Simulation summary

ordered Ga0.4Al0.6Sb [R3m], external pressure of 4 GPa by r2SCAN => unit-cell edge length a 4.266 Å, lattice constant c 52.21 Å, ρ 5.020 g cm⁻³, average nearest-neighbor distance 2.608 Å, mean bond length between the Sb site and its 4 nearest neighbours 2.612 Å
ordered CdS0.25Se0.5Te0.25 [P-4m2], external pressure of 4 GPa by HSE06 => unit-cell edge length a 4.295 Å, lattice constant c 11.95 Å, ρ 5.780 g cm⁻³, average nearest-neighbor distance 2.590 Å, minimum first-shell distance around Se 2.604 Å, d_max from Se to its first coordination shell 2.607 Å
Hf4GeSi [I422] by r2SCAN => unit-cell edge length a 6.576 Å, lattice constant c 5.234 Å, ρ 11.95 g cm⁻³, average nearest-neighbor distance 2.744 Å
InNiF6 [R-3], under uniaxial strain of -1.5% in the [0001] direction by r2SCAN (remark: doubtful: two programs disagree under PBEsol) => unit-cell edge length a 5.117 Å
WMoSn [I4/mmm], -0.5% biaxial strain in the (001) plane by r2SCAN => unit-cell edge length a 3.180 Å, lattice constant c 22.03 Å, ρ 11.88 g cm⁻³, average nearest-neighbor distance 2.733 Å, minimum first-shell distance around W 2.672 Å, d_max from W to its first coordination shell 3.256 Å
HfNb5C3N3 [P3m1] by r2SCAN => unit-cell edge length a 3.066 Å, lattice constant c 16.40 Å, ρ 8.967 g cm⁻³, average nearest-neighbor distance 2.201 Å
M-YTaO4 [C2/c], external pressure of 3 GPa by HSE06 => unit-cell edge length a 6.932 Å, lattice parameter b 10.87 Å, lattice constant c 5.028 Å, ρ 7.700 g cm⁻³, average nearest-neighbor distance 1.953 Å, minimum first-shell distance around O 1.856 Å [experiment: YTaO4 (C2/c): b = 10.931 Å (powder X-ray diffraction, on the paper's own axes); YTaO4 (phase not stated) at ambient pressure: density 7.5 g/cm³ (Nb-activated phosphor)]
Ba2CaB2O6 [C2/m] by r2SCAN => unit-cell edge length a 9.678 Å, lattice parameter b 5.447 Å, lattice constant c 6.644 Å, ρ 4.714 g cm⁻³, average nearest-neighbor distance 1.720 Å, interaxial angle β in the conventional cell 119.6 degrees [experiment: a = 9.636, b = 5.432, c = 6.635 Å (crystal structure determination by diffraction, on the paper's own axes)]
Ag [Fm-3m], +3% biaxial strain in the (111) plane by r2SCAN => unit-cell edge length a 4.153 Å, ρ 10.03 g cm⁻³, average nearest-neighbor distance 2.882 Å, minimum first-shell distance around Ag 2.882 Å, d_max from Ag to its first coordination shell 2.989 Å, ε⊥ (normal to the (111) plane) -2.583 % [experiment: unstrained Ag (Fm-3m): density 10.5 g/cm³ (bulk); unstrained Ag (fcc, Fm-3m): a = 4.085 Å]
ordered ZnCl1.5Br0.5 [Pmm2] by r²SCAN+D3(BJ) => unit-cell edge length a 3.696 Å, lattice parameter b 3.741 Å, lattice constant c 10.80 Å, ρ 3.525 g cm⁻³, average nearest-neighbor distance 2.300 Å
ZrNbSe4 [I-4m2] by PBEsol => unit-cell edge length a 5.177 Å, lattice constant c 10.15 Å, ρ 6.107 g cm⁻³, average nearest-neighbor distance 2.591 Å, minimum first-shell distance around Nb 2.592 Å, d_max from Nb to its first coordination shell 2.615 Å
RuAl2 [I4/mmm], under uniaxial strain of -2.25% in the [110] direction by r2SCAN => unit-cell edge length a 3.091 Å, lattice constant c 8.518 Å, ρ 6.329 g cm⁻³, average nearest-neighbor distance 2.545 Å, minimum first-shell distance around Ru 2.545 Å, d_max from Ru to its first coordination shell 3.091 Å [experiment: unstrained RuAl2 (Fddd): density 6.206 g/cm³ (X-ray)]
Bi6O8S [R-3] by PBEsol => unit-cell edge length a 6.744 Å, lattice constant c 20.00 Å, ρ 8.941 g cm⁻³, average nearest-neighbor distance 2.210 Å, mean interatomic distance between bismuth and its 5 nearest neighbouring atoms 2.349 Å
Sn3Ge3Se2Te4 [Cm], external pressure of 6 GPa by r²SCAN+rVV10 => unit-cell edge length a 21.38 Å, lattice parameter b 4.121 Å, lattice constant c 7.220 Å, ρ 6.870 g cm⁻³, average nearest-neighbor distance 2.824 Å, minimum first-shell distance around Ge 2.801 Å
SrCuSF [P4/nmm] by r2SCAN => unit-cell edge length a 3.938 Å, lattice constant c 8.669 Å, ρ 4.995 g cm⁻³, average nearest-neighbor distance 2.434 Å [experiment: a = 3.957, c = 8.66 Å (diffraction)]
cinnabar-type HgO by r²SCAN+D3(BJ) => unit-cell edge length a 3.588 Å, lattice constant c 8.761 Å, ρ 11.05 g cm⁻³ [experiment: a = 3.577, c = 8.681 Å (trigonal), density 11.14 g/cm³ (trigonal)]
Bi2Rh [C2/m] by r2SCAN => unit-cell edge length a 4.748 Å, lattice parameter b 4.746 Å, lattice constant c 7.046 Å, ρ 11.56 g cm⁻³, average nearest-neighbor distance 2.894 Å, mean interatomic distance between rhodium and its 8 nearest neighbouring atoms 2.895 Å [experiment: Bi2Rh (α, P21/c): density 11.94 g/cm³ (X-ray)]
TaNb2C2 [C2/m] by PBEsol => unit-cell edge length a 5.425 Å, lattice parameter b 3.133 Å, lattice constant c 7.652 Å, ρ 10.27 g cm⁻³, average nearest-neighbor distance 2.176 Å, mean interatomic distance between niobium and its 3 nearest neighbouring atoms 2.164 Å
CaHfGeO5 [C2/c], +1% isotropic strain within the (001) plane by r2SCAN => unit-cell edge length a 6.897 Å, lattice parameter b 9.195 Å, lattice constant c 7.424 Å, ρ 5.736 g cm⁻³, average nearest-neighbor distance 1.882 Å, minimum first-shell distance around Ca 2.244 Å
FeB-type TiSi, +1% isotropic strain within the (001) plane by r2SCAN => unit-cell edge length a 6.571 Å, lattice parameter b 3.670 Å, lattice constant c 4.963 Å, ρ 4.215 g cm⁻³, average nearest-neighbor distance 2.482 Å, minimum first-shell distance around Ti 2.562 Å [experiment: TiSi (Pnma): a = 6.55, b = 3.64, c = 4.99 Å (published cell of synthetic TiSi, on the paper's own axes); unstrained TiSi (FeB type, Pnma): density 4.34 g/cm³]
Sr4Au4BiSb3 [P-43m] by r2SCAN => unit-cell edge length a 7.044 Å, ρ 8.138 g cm⁻³, average nearest-neighbor distance 3.037 Å
LaY3Pd4O10 [Pm], +2.4% isotropic strain within the (001) plane by r2SCAN => unit-cell edge length a 6.633 Å, lattice parameter b 5.643 Å, lattice constant c 6.319 Å, ρ 6.962 g cm⁻³, average nearest-neighbor distance 2.106 Å, minimum first-shell distance around Pd 2.020 Å
ordered Mg0.5Cd0.5Se0.5Te0.5 [Cc] by r2SCAN => unit-cell edge length a 8.867 Å, lattice parameter b 8.864 Å, lattice constant c 7.669 Å, ρ 4.625 g cm⁻³, average nearest-neighbor distance 2.657 Å, interaxial angle β in the conventional cell 125.1 degrees
HgZn5S6 [P3m1] by r2SCAN => unit-cell edge length a 3.856 Å, lattice constant c 19.14 Å, ρ 4.850 g cm⁻³, average nearest-neighbor distance 2.346 Å